First-principles data

Crystal & Space group & Case & Method & Result & measured \\
\hline
Sc2OCl & P-3m1 & - & r²SCAN+rVV10 & maximum magnetic moment on an individual atom 0.10 μ_B; saturation magnetization 0.05 T; unsigned degree of spin polarisation at E_F 39 %; E(lowest non-FM order) − E(FM) 8 meV per magnetic atom & - \\
monoclinic CrCO₃ & No. 12 & u: 7.3, double counting: following, kelvin: 600 & PBEsol+DMFT at 600 K with U = 7.3 eV & share of the density of states projected onto magnetic ions at the poorer gap edge in dynamical mean-field theory (0 if there is no gap or a wide band sets it) 53 % & - \\
WMoCl6 & P312 & element: Mo & PBEsol+U+V (U and V by linear response) & highest PBEsol+U+V on-site magnetic moment 2.09 μ_B & - \\
monoclinic AuAgF₉ & No. 8 & - & PBE & formation energy -0.81 eV/atom & - \\
orthorhombic Tl₂PdEu & No. 63 & - & PBE & formation energy -0.44 eV/atom & - \\
Cs3SbS4 & I-43m & - & r²SCAN+rVV10 & calculated minimum direct band gap 2.77 eV & - \\
tetragonal FeMn₆Ge₂ & No. 136 & - & r²SCAN & density 7.15 g/cm3; energy above the lowest-energy combination of other phases 54 meV atom⁻¹; atomisation energy per atom 3.61 eV/atom; DOS at the Fermi level 0.71 per eV per atom & - \\
tetragonal LaTl₂ClF₄ & No. 123 & - & r²SCANh & formation energy -3.04 eV/atom & - \\
CaEu3S4 & Pm-3m & - & r²SCAN+U, with Eu²⁺ and U = 5 eV & lowest empty 4f level in r2SCAN+U 11.1 eV; top of the occupied 4f states (r2SCAN+U) 0.9 eV & - \\
KAgO & P42/mmc & - & HSE06 & calculated minimum direct band gap 3.50 eV & - \\
rhombohedral Ni₃Ca₂F₁₂ & No. 146 & - & r²SCAN+U & calculated VBM–CBM gap 1.17 eV & - \\
MnCrTeO6 & Pc & - & r²SCAN+U & spin polarisation of the current along its most favourable direction 0.0 %; largest altermagnetic band splitting 0.00 eV; average altermagnetic (AM) splitting of opposite-spin bands 0.000 eV; energy of the lowest non-altermagnetic order relative to the lowest altermagnetic order -2.9 meV per magnetic atom & - \\
LiCrGeO4 & Imma & - & HSE06 & calculated minimum direct band gap 4.95 eV & - \\
monoclinic MnCuF₄ & No. 7 & - & r²SCAN+U & density 4.42 g/cm3; energy above the lowest-energy combination of other phases 14 meV atom⁻¹ & - \\
rhombohedral RhFeO₃ & No. 161 & - & PBE+U & maximum magnetic moment on an individual atom 3.77 μ_B; saturation magnetization 0.00 T; E(lowest non-FM order) − E(FM) -144 meV per magnetic atom & - \\
ThTe2 & P-3m1 & compare: structure & RPBE & RPBE equilibrium volume 53.85 Å3/atom; RPBE formation energy -1.226 eV/atom & - \\
Li2HgO2 & Amm2 & - & r²SCAN & V/N 12.4 Å3/atom & - \\
monoclinic SnPbS₃ & No. 12 & - & r²SCAN+rVV10 & density 5.52 g/cm3; energy above the lowest-energy combination of other phases 95 meV atom⁻¹; atomisation energy per atom 3.66 eV/atom & SnPbS3 (orthorhombic, Pnma): density = 5.96 g/cm³ \\
tetragonal Rh₂Cr₇Mg & No. 123 & - & r²SCAN & V/N 13.5 Å3/atom & - \\
defect chalcopyrite manganese gallium selenide & - & - & PBEsol+DMFT at 600 K, paramagnetic & largest instantaneous local magnetic moment along one axis from DMFT 4.81 μ_B; largest dynamically screened local magnetic moment along a single axis in the paramagnetic phase (DMFT) 4.8 μ_B; DMFT band gap in the paramagnetic phase 2.0 eV & optical gap = 2.5 eV (at 298 K, from a Tauc plot of absorption, on a single crystal) \\
rhombohedral VNbFe₂O₆ & No. 146 & - & r²SCAN & net magnetic moment μ 0.60 Bohr magnetons per atom & - \\
orthorhombic CoMnNb & No. 63 & - & r²SCAN & formation energy -0.08 eV/atom & - \\
triclinic C₄H₁₀O₃Se₃ & No. 1 & - & r²SCAN+D3 & V/N 12.2 Å3/atom & - \\
orthorhombic Hf₂Sc₃Si₃ & No. 63 & - & r²SCAN & net magnetic moment μ 0.00 Bohr magnetons per atom & - \\